First-principles data

formula & space group & case & measured & theory & computed energy gap [eV] \\
\hline
AgPtGa8 & C222 & - & - & LDA & 0.00 \\
W$_{4}$Co$_{4}$B$_{2}$AsP & Pm, No. 6 & - & - & PBE & 0.00 \\
TiSeTe & P3m1, No. 156 & atomically thin sheet, 2-layer slab & - & r2SCAN+rVV10 & 0.00 \\
M'-YTaO4 & P2/c & - & band gap = 5.1 eV (powder, absorption edge and luminescence excitation) & HSE06@PBE & 5.93 \\